Simulation summary

crystal & symmetry & case & functional & V/N [Å³/atom] & measured \\
\hline
In4Al2Sb3As3 & P3m1 & - & mBEEF & 29.8 & - \\
fcc Ni & - & -1.5% uniaxial strain along [111] & MEAM (force field) & 10.8 & unstrained Ni (Fm-3m): volume 10.94 Å³/atom (293 K, diffraction) \\
WAlO4 & Cmmm & - & PET-OMAD-S (machine-learned potential) & 9.9 & WAlO4 (C2/m): volume 9.78 Å³/atom (diffraction) \\
In4NPAs2 & P3m1 & at 2 GPa & GFN1-xTB (tight binding) & 23.8 & - \\